When GaFe$_{3}$Li$_{4}$O$_{8}$ in P$\bar{4}$m2 is calculated with r2SCAN+U+rVV10, the volume is 8.8 Å³ per atom. When Mo$_{3}$Ti$_{4}$PdCu$_{24}$Se$_{32}$ in I$\bar{4}$2m is calculated with r2SCAN (remark: the magnetic order is undecided), the largest atomic moment is 0.10 μB, the magnetisation is 0.00 T and the size of the spin polarisation at Fermi level is 44 %. We ran r2SCAN+rVV10 on C6H4B2N2SeCl6 in C2/c and found that its net magnetic moment is 0.00 μB per atom. When MoN$_{2}$ in P$\bar{6}$m2 is calculated with r2SCANh, the calculated band gap is 1.40 eV. We ran r2SCAN on Ga$_{3}$Ni$_{12}$Hf in P4/mmm and found that its shear modulus is 94 GPa and its Young's modulus is 244 GPa. We ran r2SCAN on ZnMgSeS in P3m1 and found that its density is 3.66 g/cm³, its energy above competing phases is 23 meV/atom and its cohesive energy is 3.40 eV/atom. As measured, PbBi2S4 (Pnma) has a density of 7.04 g/cm³ (galenobismutite). When PbBi2S4 in Pnma is calculated with r2SCAN+rVV10, the density is 7.17 g/cm³, the energy above competing phases is -4 meV/atom and the cohesive energy is 3.43 eV/atom. When antiperovskite K$_{3}$OBr is calculated with r2SCAN+rVV10, the net magnetic moment is 0.00 μB per atom. When Zn$_{2}$Fe$_{6}$C in Fm$\bar{3}$m is calculated with r2SCAN, the shear modulus is 39 GPa and the Young's modulus is 107 GPa. Measurements on CsTi0.5W1.5O6 (alloy, Fd-3m) find a band gap of 3.5 eV (diffuse reflectance). When W$_{3}$TiCs$_{2}$O$_{12}$ in R$\bar{3}$m is calculated with DD-RSH-CAM with spin-orbit coupling, the calculated band gap is 4.52 eV. Experiment gives ZrO2 (phase not stated) a band gap of 5.8 eV. When rutile-type ZrO2 in P42/mnm is calculated with HSE06, the calculated band gap is 5.25 eV. We ran r2SCAN+rVV10 on Nb$_{4}$Bi$_{5}$NaO$_{18}$ in Cm and found that its formation energy is -2.27 eV per atom. We ran HSE06 on Bi$_{2}$Sr$_{3}$BaO in I4mm and found that its net magnetic moment is 0.00 μB per atom. When Bi2Ga4O9 in Pbam is calculated with DD-RSH-CAM with spin-orbit coupling, the calculated excess of the least direct gap over the band gap by DD-RSH-CAM is 0.07 eV. We ran HSE06 on In$_{2}$Zn$_{3}$Se$_{6}$ in Cm and found that its calculated band gap is 1.80 eV. We ran r2SCAN on Ga$_{2}$Rh$_{5}$Ge in Pbam and found that its spin polarisation of the current, negative for the minority spin is 0.00 %, its lowest plasma frequency of any direction is 2.09 eV, its highest plasma frequency of any direction is 3.12 eV, its resistivity times mean free path is 23.1 10⁻¹⁶ Ω m², its resistivity times mean free path, along the best axis is 16.4 10⁻¹⁶ Ω m² and its resistivity times mean free path, along the worst axis is 33.1 10⁻¹⁶ Ω m². We ran r2SCAN+U on V$_{16}$SnMg$_{3}$O$_{36}$ in I4 and found that its formation energy is -2.45 eV per atom. We ran G0W0@r2SCAN on BeCd$_{4}$Te$_{5}$ in I$\bar{4}$m2 and found that its calculated band gap by G0W0 is 2.07 eV. We ran HSE06+D3 on TaCu$_{3}$Se$_{2}$S$_{2}$ in Cmm2 and found that its net magnetic moment is 0.00 μB per atom. We ran r2SCAN+U on Ti$_{6}$Ba$_{2}$O$_{13}$ in C2/m and found that its density is 4.74 g/cm³ and its energy above competing phases is -5 meV/atom. We ran r2SCAN+rVV10 on ZrSe$_{5}$ in Cmcm and found that its shear modulus is 14 GPa and its Young's modulus is 36 GPa. When a (100)-oriented cubic perovskite PaRbO$_{3}$ surface is calculated with r2SCAN, the surface energy is 0.88 J/m². When a Sn atom occupying a Te lattice site in ZnTe in P6$_{4}$22 is calculated with the study of a defect (r2SCAN+rVV10, against HSE06's band edges), the defect's formation energy in mid-gap, under the growth that favours it is 1.52 eV. We ran r2SCAN+U on Ga$_{2}$MnF$_{6}$ in C2/c and found that its largest atomic moment is 4.26 μB, its magnetisation is 0.00 T and its lead of parallel spins over the best other order is -1 meV per magnetic atom. When Ag$_{3}$MgLi in P4/mmm is calculated with r2SCAN, the density is 6.96 g/cm³, the energy above competing phases is 27 meV/atom, the cohesive energy is 2.52 eV/atom and the states at Fermi level is 0.30 per eV per atom. We ran r2SCAN+rVV10 on CuBiO$_{2}$ in P2$_{1}$/m and found that its formation energy is -1.00 eV per atom. When CoTe$_{7}$S$_{8}$O$_{32}$ in P1 is calculated with r2SCANh, the volume is 14.9 Å³ per atom. We ran HSE06 on YCsS$_{2}$ in R$\bar{3}$m and found that its calculated least direct gap is 3.69 eV. We ran r2SCAN+rVV10 on Cu2TiSe3 in C2/m and found that its formation energy is -0.76 eV per atom. When VMgBiO$_{5}$ in P2$_{1}$/c is calculated with r2SCAN+U, the bulk modulus is 79 GPa. When Cu$_{5}$Pd$_{4}$Ge in P$\bar{1}$ is calculated with r2SCAN, the bulk modulus is 169 GPa. We ran r2SCAN on a (001)-oriented ZrLaSb surface in P4/nmm and found that its surface energy is 0.67 J/m².